Simulation summary

According to SevenNet-0+D3(BJ) (machine-learned potential), HfSn3S3Se5 (Pm, No. 6) (-1.5% biaxial strain in the (001) plane) has a volume of 24.0 Å³ per atom.

At the non-SCC DFTB (tight binding) level, SiO2 (I4_1/amd, No. 141) (-2.4% uniaxial strain along [100]) shows a volume of 8.1 Å³ per atom. When unstrained SiO2 (P3121) is measured, the volume is 12.58 Å³/atom (diffraction).

At the PET-OMAD-S (machine-learned potential) level, TiSnS4 (Imma) (-1% uniaxial strain along [100]) shows a volume of 20.9 Å³ per atom.

At the DFT (LDA) level, CoAgCu2 (P4/mmm, No. 123) shows a volume of 12.0 Å³ per atom.

According to DFT-PBEsol, LiGaTe2 (P4/mmm) has a volume of 24.0 Å³ per atom.

At the PW91 level, Ru2IrAg (C2/m, No. 12) shows a volume of 14.9 Å³ per atom.

At the DFT (LDA) level, Al4P3 (R-3m, No. 166) shows a volume of 16.4 Å³ per atom.

At the rev-vdW-DF2 level, MoReTe4 (C2/m, No. 12) shows a volume of 25.4 Å³ per atom.